First-principles data

According to HSE06, BaCaGeS4 (P21/m) has a calculated lowest direct bandgap of 3.688 eV.

According to HLE17, BaSrAgSb (F$\bar{4}$3m, No. 216) has an electron effective mass of 0.21 m_0.

At the vdW-DF-cx level, cubic perovskite ScRh$_{3}$B shows a density of states within about 0.2 eV of the Fermi energy of 0.643 states/eV per atom.

At the SevenNet-l3i5 (machine-learned potential) level, Hf$_{3}$Ga$_{5}$ (Pmmm, No. 47) shows a V/N of 18.0 Å3/atom.

At the PBEsol level, PdRu6Sn4 (P3m1) shows a V/N of 16.5 Å3/atom.

As measured, unstrained C8H10N2O6 (P1) has a volume of 9.63 Å³/atom (293 K, diffraction). At the PET-MAD-S 1.6+D3(BJ) (machine-learned potential) level, C$_{8}$H$_{10}$N$_{2}$O$_{6}$ (P1, No. 1) (uniaxial [100] strain of +2.4%) shows a V/N of 9.1 Å3/atom.

According to PBEsol, CaCu (Pm$\bar{3}$m, No. 221) (in the CaZn lattice) has a C$_{44}$ of 17.73 GPa, a Voigt-Reuss-Hill Poisson ratio ν$_{VRH}$ of 0.243, a longitudinal acoustic velocity (polycrystalline average) of 3.757 km/s, a transverse sound velocity v$_{t}$ of the polycrystalline aggregate of 2.188 km/s and a Debye temperature from elastic wave velocities of 251.9 K.

According to PBEsol, Au$_{7}$Al$_{3}$ (C2/m, No. 12) has a calculated band gap of 0.00 eV.

According to PET-OMAD-S+D3(BJ) (machine-learned potential), a two-dimensional crystal of WMoS$_{3}$Te (strained +3.2% along both in-plane axes) has a strain-induced change in total energy of 27.34 meV per atom and an average in-plane stress (tensile positive) of 4.359 N/m.

At the PET-OMat-S (machine-learned potential) level, Hf$_{4}$MnRu (Pmmn, No. 59) (remark: without LO-TO splitting) shows a highest optical phonon frequency at Γ of 229 cm-1.

According to LDA, SnGe$_{3}$Se$_{3}$Te (Pm, No. 6) ((001)-plane biaxial strain: +2.4%) has an electron effective mass of 0.25 m_0.

At the HSE06 level, Hg$_{2}$GeTe$_{4}$ (I$\bar{4}$, No. 82) shows a V/N of 33.5 Å3/atom.

At the vdW-DF-cx level, Ni$_{5}$CuSi$_{4}$ (P4/mmm, No. 123) (remark: doubtful: it includes the strain energy of another functional's geometry) shows a formation energy of -0.34 eV per atom.

According to TM, Cu3ZnAl2 (Imma) (remark: doubtful: it includes the strain energy of another functional's geometry) has a formation energy of -0.17 eV per atom.

According to MS-B86bl, NbWCoCu (Pmm2, No. 25) (in the NbWIrCu lattice) has a density of states within about 0.2 eV of the Fermi energy of 0.782 states/eV per atom and an average v$_{F}$ of 3.327 10⁵ m/s.

As measured, unstrained Nb3Sn (Pm-3n) has a volume of 18.42 Å³/atom (diffraction). According to MACE-MPA-0 (machine-learned potential), A15 Nb3Sn (Pm-3n) (+1% biaxial strain in the (001) plane) has a V/N of 19.3 Å3/atom.